Simulation summary

tricesium arsenide (Cs₃As) in Pmmn by r²SCAN -> mean atomic volume 44 Å³/atom; vs lab value: Cs3As (P63cm): volume = 46.77 Å³/atom (293 K, diffraction)
Br₄ORb₂Tc in P4/mmm by r2SCAN+rVV10 -> mean atomic volume 30 Å³/atom
K₂O₄RbV in Ccc2 by r²SCAN -> mean atomic volume 19 Å³/atom
EuN₂Ti in Pmmn by r²SCAN -> mean atomic volume 14 Å³/atom
BCoW₃ in Cmcm, non-spin-polarized by r²SCAN -> mean atomic volume 13 Å³/atom
Cl₇LuZr in P2₁/m by PBE -> mean atomic volume 37 Å³/atom
CoH₆Li₃ in Fm3̄m, non-spin-polarized by r²SCAN -> mean atomic volume 7 Å³/atom
PaSb₅U₃ in P6₃/mcm by r2SCAN+rVV10 -> mean atomic volume 27 Å³/atom
caesium perchlorate (CsClO₄) in I4₁/amd by r²SCAN -> mean atomic volume 19 Å³/atom; vs lab value: CsClO4 (F-43m): volume = 21.01 Å³/atom (diffraction)
Sr5Fe4O10 in I4/mmm by r2SCAN+U -> mean atomic volume 14 Å³/atom
BrGeLa in P3̄m1 by r2SCAN+rVV10 -> mean atomic volume 29 Å³/atom
Li3Zn2Sn4 in P63/mmc by r²SCAN -> mean atomic volume 22 Å³/atom; vs lab value: volume = 21.82 Å³/atom (293 K, diffraction)